Simulation summary

According to PBE, rhombohedral La₃YO₆ in No. 148 ((0001) in-plane biaxial strain of -3%) has a volume of 17.2 Å³ per atom.
According to LDA, monoclinic NbTa₃P₄ in No. 6 (under uniaxial strain of +2.4% in the [100] direction) has a theoretical band gap of 0.00 eV.
At the PET-OMAD-S (machine-learned potential) level, tetragonal Ba₂CaWO₆ (barium calcium tungstate) in No. 87 ((110) in-plane biaxial strain of +2.4%) shows an energy relative to the unstrained cell of 12.20 meV/atom and a mean in-plane stress, positive in tension of 5.272 GPa.
According to PBEsol, MnTe in I-4m2 (at 3 GPa) has a volume of 27.5 Å³ per atom. In experiments on MnTe (P63/mmc) at ambient pressure, the volume is 26.62 Å³/atom (diffraction).
At the PET-OMAD-S (machine-learned potential) level, monoclinic IrPd₂Au₃ in No. 12 ((100) in-plane biaxial strain of -0.8%) shows an energy relative to the unstrained cell of 1.561 meV/atom and a mean in-plane stress, positive in tension of -1.997 GPa.
At the rev-vdW-DF2 level, NbSi3C2Ge2 in Amm2 (at 5 GPa) shows a density of states within about 0.2 eV of the Fermi level of 0.314 states/eV per atom.
According to r2SCAN, Zn4SSe3 in Pm has a volume of 21.9 Å³ per atom.
According to r2SCAN, tetragonal Pb₂CuTeO₆ in No. 87 ((001) in-plane biaxial strain of -1%) (remark: doubtful) has a hole mass (harmonic mean over directions) of 1.097 m_e.
At the SevenNet-l3i5 (machine-learned potential) level, hexagonal WMo₂C₃ in No. 187 (remark: without LO-TO splitting) shows a highest zone-center phonon frequency of 716 cm⁻¹.
According to PBEsol, tetragonal HfGeO₄ (hafnium germanate) in No. 115 (remark: doubtful) has a mean electronic relative permittivity of 5.787 and a long-wavelength refractive index (mean over directions) of 2.406.
According to PBE, β-manganese dioxide ((100) in-plane biaxial strain of -1.5%) has a density of states within about 0.2 eV of the Fermi level of 0.176 states/eV per atom, a largest spin moment on one atom of 2.486 μB, an energy relative to the unstrained cell of 2.427 meV/atom and a mean in-plane stress, positive in tension of -2.959 GPa. When unstrained MnO2 (rutile, P42/mnm) is measured, the ordered moment is 2.34 μB (for Mn, neutron scattering).
According to PBEsol, tetragonal Rb₂ClBr in No. 123 (under biaxial strain of +3% in the (001) plane, other dimensions fixed) has an energy relative to the unstrained cell of 8.341 meV/atom and a mean in-plane stress, positive in tension of 1.300 GPa.